Computed values

Calculations on a neutral Te vacancy in Sc4GeTe3 [Cmmm] with DFT-r2SCAN yield a vacancy-induced Δμ_tot of 0.00 μ_B.

With DFT-r2SCAN, we obtain for rhombohedral TaBe3 [No. 166] a bulk modulus of 170 GPa.

With DFT-r2SCAN, we obtain for an orthorhombic Gd2Al3(110) slab [No. 43] a γ_surf of 1.24 J m⁻².

In experiments on ZrAl (Cmcm), the formation enthalpy is -85 kJ/mol. With DFT-r2SCAN, we obtain for cubic ZrAl [No. 225] an E_form of 0.03 eV atom⁻¹.

Experiment gives SmMnB4 (Pbam) a volume of 10.02 Å³/atom (diffraction). With DFT-r2SCAN, we obtain for orthorhombic SmMnB4 [No. 55] a volume of 10.2 Å³/atom.

With DFT-r2SCAN, we obtain for tetragonal Pd15InBi4 [No. 123] a bulk modulus of 144 GPa.

Calculations on monoclinic CaCd2Te3 [No. 9] with DFT-HSE06 yield a computed smallest valence-to-conduction band separation at the same k-point of 2.30 eV and a computed band gap including spin-orbit coupling of 2.05 eV.

In experiments on VNi3 (I4/mmm), the volume is 11.31 Å³/atom (diffraction). With DFT-r2SCAN, we obtain for D022 VNi3 [I4/mmm] a volume of 10.8 Å³/atom.

With r²SCAN+rVV10, we obtain for rhombohedral SrSn3Se4 [No. 166] a net magnetic moment μ of 0.00 μB/atom.

With r²SCAN+rVV10, we obtain for tetragonal ordered Mg0.5Hg0.25Cd0.25Te [No. 121] a volume of 34.2 Å³/atom.

Calculations on an interstitial H atom in monoclinic ordered Cu2Hg0.6Zn0.4SnS4 [No. 5] with r²SCAN, against HSE06's band edges yield a formation energy of H_i⁺ at the VBM of 0.82 eV.

In experiments on V6O13 (C2/m), the formation enthalpy is -1062 kcal/mol (298 K). With DFT-HSE06, we obtain for monoclinic hexavanadium tridecaoxide (V6O13) [No. 5] an E_form of -2.50 eV atom⁻¹.

With DFT-r2SCAN, we obtain for trigonal Sc6F [No. 162] (NM calculation) a D_calc of 3.18 g/cc, a cohesive energy Ec of 4.28 eV atom⁻¹ and an electronic DOS g(EF) of 1.537 per eV per atom.

Calculations on a triclinic ordered Ba1.5Sr0.5CaWO6(001) slab [No. 1] with DFT-r2SCAN (remark: with the H2O split) yield an adsorption energy E_ads of H2O on a surface metal or metalloid cation of -2.02 eV.

With r²SCAN with spin-orbit coupling, we obtain for Au2(SeO3)2(SeO4) [Cmc21] an energy gap from the r2SCAN meta-GGA with spin-orbit interaction of 1.48 eV.

Calculations on interstitial O in TaMoC [C2/m] with DFT (LDA) yield a binding energy (BE) of one additional O atom of 2.39 eV, an effective volume of one added oxygen atom of 8.4 Å^3 and a change in total magnetization of the cell upon insertion of one O atom of 0.00 μ_B.

Calculations on substitutional O on the N site in cubic magnesium nitride (Mg3N2) [No. 206] with a hydrogen-like model (on r²SCAN's band mass) (remark: a hydrogen-like estimate) yield a deepest defect level from the nearest band edge (HSE06) of 0.03 eV and an EC − ED of the dopant (HSE06) of 0.03 eV.

With DFT-r2SCAN, we obtain for monoclinic MnFeSi2 [No. 4] a bulk modulus of 193 GPa.

With r²SCAN+rVV10, we obtain for Sr4SiAs4 [P-43n] a D_calc of 4.39 g/cc, an energy above the lowest-energy combination of other phases of -51 meV/atom and a cohesive energy Ec of 4.00 eV atom⁻¹.

With DFT-r2SCAN, we obtain for the (011) surface of YPdAg [Cmcm] a γ_surf of 1.12 J m⁻².

Calculations on orthorhombic Ba4Ti3O10 [No. 64] with DFT-HSE06 yield a computed smallest valence-to-conduction band separation at the same k-point of 4.18 eV.

With r²SCAN+rVV10, we obtain for tetragonal RbLiSe [No. 129] a modulus of elasticity in shear of 14 GPa and an E of 36 GPa.

With DFT-r2SCAN, we obtain for tetragonal Fe5Ga2Si [No. 139] a highest magnetic moment on any atom of 2.62 μ_B, a net magnetization of 0.00 T, an absolute DOS spin polarization at EF of 0.00 % and an energetic preference for ferromagnetism over the lowest-lying alternative ordering of -37 meV per magnetic atom.

Calculations on N on O's site in ilmenite-type CuVO3 [R-3] with the study of a defect (r²SCAN, against HSE06's band edges) yield a defect formation energy at mid-gap under the most favorable growth conditions of 2.59 eV.

With DFT-HSE06, we obtain for Gd2ZrO5 [Cmcm] a volume of 16.1 Å³/atom.

Calculations on a tetragonal LaCu2Ge2(102) slab [No. 139] with DFT-r2SCAN yield a WF of 3.38 eV.

Calculations on MgIn2S4 [P4122] with DD-RSH-CAM with spin-orbit coupling yield a computed DD-RSH-CAM direct–fundamental gap difference Eg,dir − Eg of 0.12 eV.

Calculations on columbite cadmium metatantalate with DFT-r2SCAN yield a D_calc of 8.44 g/cc, an energy above the lowest-energy combination of other phases of -13 meV/atom and a cohesive energy Ec of 6.53 eV atom⁻¹.

Calculations on Hf4AgZn [P4/mmm] with DFT-r2SCAN yield a D_calc of 12.28 g/cc, an energy above the lowest-energy combination of other phases of -1 meV/atom, a cohesive energy Ec of 5.12 eV atom⁻¹ and an electronic DOS g(EF) of 0.51 per eV per atom.

Calculations on tetragonal Tb2OsAl4Si2 [No. 139] with DFT-r2SCAN yield a D_calc of 6.53 g/cc, an energy above the lowest-energy combination of other phases of 13 meV/atom and an electronic DOS g(EF) of 0.37 per eV per atom.

Calculations on cubic DyTl [No. 221] with DFT-r2SCAN yield a D_calc of 11.40 g/cc, an energy above the lowest-energy combination of other phases of 20 meV/atom and an electronic DOS g(EF) of 0.69 per eV per atom.

Calculations on trigonal potassium hexacyanoplatinate(IV) (K2Pt(CN)6) [No. 162] (start: r²SCAN) with GW (G0W0@r²SCAN) yield a computed energy band gap of 9.30 eV.